* CmCl3(0001) (P63/m, No. 176), t_film = 6.2 Å: optPBE-vdW EA 4.5 eV
* NdO2 (C2/m), (010) surface, 4.0 Å film: DFT-PBEsol ionization potential 3.0 eV
* Cs2MoBr6 (Fm-3m, No. 225): LDA+SOC DOS within ~0.4 eV of EF 0.438 states/eV per atom, largest atomic spin magnetic moment 1.623 μ_B, largest single-atom μ_orb (magnitude) 0.190 μ_B
* CaCu4P2 (R-3m, No. 166), Co on the Cu site (6-fold site), on 1 of 16 sublattice sites: DFT-r2SCAN lattice parameter a 3.961 Å, c 22.58 Å, average of the 6 shortest interatomic distances from the doping site 2.362 Å, volumetric strain based on volume per atom -0.711 %
* FePtCu2(100) (I-4m2, No. 119), t_film = 3.7 Å: DFT-HSE06 DOS within ~0.2 eV of EF 0.220 states/eV per atom, largest atomic spin magnetic moment 3.582 μ_B
* RaCd2P2 (P-3m1, No. 164): DFT-PBEsol calculated largest gap near EF 0.550 eV, calculated energy of the lowest unoccupied state relative to the highest occupied state 0.550 eV
* SRO (I4/mcm, No. 140): DFT-PBEsol DOS within ~0.4 eV of EF 0.581 states/eV per atom, DOS spin polarization near EF -15.87 %, largest atomic spin magnetic moment 0.929 μ_B; vs experiment: SrRuO3 (Pnma): ordered moment 1.4 μB (for Ru, neutron powder diffraction)
* YInO3 (P63cm), C substituting for O (site 3 of 4), 1 in 18: HSEsol calculated largest gap near EF 2.062 eV, calculated energy of the lowest unoccupied state relative to the highest occupied state 2.062 eV, total spin moment per cell 2 μ_B, largest atomic spin magnetic moment 1.172 μ_B; vs experiment: undoped YInO3 (P63cm): band gap 3.8 eV (powder, diffuse reflectance edge)
* VMnRuZn (F-43m, No. 216), Mo on the Ru site, on 1 of 8 sublattice sites: DFT-PBEsol (remark: doubtful) lattice parameter a 5.889 Å, average of the 8 shortest interatomic distances from the doping site 2.567 Å, volumetric strain based on volume per atom 1.011 %
* RuCuZn2 (R-3m): optPBE-vdW (remark: doubtful) DOS within ~0.2 eV of EF 0.490 states/eV per atom
* Ti2MoWCo6Pt6 (I-42m): EAM (force field) polycrystalline transverse sound velocity 2.057 km/s, θD from the mean sound velocity 286.8 K
* RbO4I (I41/a), (001) surface, 12.9 Å film: DFT-HSE06 γ_surf 0.1 J m⁻²
* ordered In0.5Ga0.5Se0.625Te0.375 (Pm, No. 6), neutral Ga antisite on the In site (site 1 of 4), cell size N_atoms = 32: r2SCAN+D3(BJ)-ATM calculated largest gap near EF 0.838 eV, calculated energy of the lowest unoccupied state relative to the highest occupied state 0.838 eV
* CaMgAgGa(110) (F-43m, No. 216), t_film = 4.9 Å: DFT-HSE06 DOS within ~0.2 eV of EF 0.326 states/eV per atom
* ordered Mg0.5Hg0.5Te0.75Se0.25 (Pm, No. 6): HSE12s (remark: doubtful: it includes the strain energy of another functional's geometry) ΔH_mix relative to MgHgTe2 (Pmn21) and MgHgSe2 (Pmn21) -8.841 meV per atom
* Ca3AuIn3SiGe (P-6, No. 174): PET-MAD-S 1.6 (machine-learned potential) polycrystalline transverse sound velocity 2.531 km/s, θD from the mean sound velocity 292.0 K
* PdFeCu3Ni2 (P1, No. 1): HISS DOS within ~0.4 eV of EF 0.247 states/eV per atom, DOS spin polarization near EF -16.64 %, largest atomic spin magnetic moment 3.463 μ_B
* RbAu2PSe4(100) (I222, No. 23), t_film = 12.8 Å: r2SCAN+D3(BJ)-ATM γ_surf 0.4 J m⁻²
* CaAuZn2 (P21/m, No. 11): DFT-PBEsol calculated band-gap energy 0.0 eV
* Ba3Li2ZnCd3Ga6 (C2, No. 5): DFT-r2SCAN theoretical density 5.702 g/cm^3, mean distance to the closest neighbouring atom 2.859 Å, lattice parameter a 6.479 Å, unit cell dimension b 11.43 Å, c 10.24 Å, ∠(a, c) of the conventional cell 106.7 °
* V6CoRh (Pm-3): PET-OMat-S (machine-learned potential) GH 94.01 GPa, Hill Young's modulus EH 244.1 GPa, C11 374.5 GPa, C12 115.4 GPa, C44 75.69 GPa, Poisson's ratio (Voigt–Reuss–Hill average) 0.298
* ZrTa5Al2C4 (P-3m1): DFT-r2SCAN DOS within ~0.4 eV of EF 0.238 states/eV per atom
* Hf2Pt9Ga (P4/mmm, No. 123), neutral Pt antisite on the Hf site, 24-site supercell, all Δμ = 0 relative to the elemental phases: N12 (remark: doubtful: it includes the strain energy of another functional's geometry) formation energy 5.0 eV
* HfVAu4 (P4/mmm, No. 123): DFT-r2SCAN volume per atom 18 Å^3/atom